Within r²SCAN, a neutral Se_Pb center (site 4 of 6) in monoclinic Pb6Se4SnTe3 (Cm, no. 8) (periodic cell with 42 atoms) is found to have a net spin magnetic moment per cell of 2 μ_B and a largest single-site spin moment (m_max) of 0.603 μ_B.

Within BEEF-vdW, MnCoGe (P63/mmc) is found to have a net spin magnetic moment per cell of 37.14 μ_B and a largest single-site spin moment (m_max) of 2.641 μ_B. When it is measured, the ordered moment is 2.4 μB (hexagonal Ni2In-type, for Mn, NMR).

Within GGA-PBEsol, an In_Zn center in triclinic N6Zn (P1, no. 1) (1/4 substitution) (remark: doubtful: the cell isn't fully relaxed) is found to have a net spin magnetic moment per cell of 1 μ_B and a largest single-site spin moment (m_max) of 0.193 μ_B.

A Ni_Mn center in monoclinic Br5Li2Mn (Cm, no. 8) (1/4 substitution) was studied in r2SCAN+rVV10, where its net spin magnetic moment per cell equals 3 μ_B and its largest single-site spin moment (m_max) equals 3.849 μ_B.